Computed values

* 312 MAX phase Ti3GeC2: AM05 unit-cell parameter a 3.059 Å, length of lattice vector c 17.700 Å; vs measured: a = 3.07, c = 17.76 Å
* rhombohedral Bi2Te3: B3LYP (remark: it relaxed far from the starting structure) unit-cell parameter a 4.496 Å, length of lattice vector c 44.020 Å; vs measured: a = 4.38, c = 30.5 Å (rhombohedral)
* rock-salt LaN (Fm-3m): RPBE unit-cell parameter a 5.348 Å; vs measured: a = 5.3 Å (NaCl type)
* Cs2Ag2TiS4 (P42/mcm): r2SCAN+D4 unit-cell parameter a 6.026 Å, length of lattice vector c 13.704 Å; vs measured: a = 6.024, c = 13.566 Å (153 K, diffraction)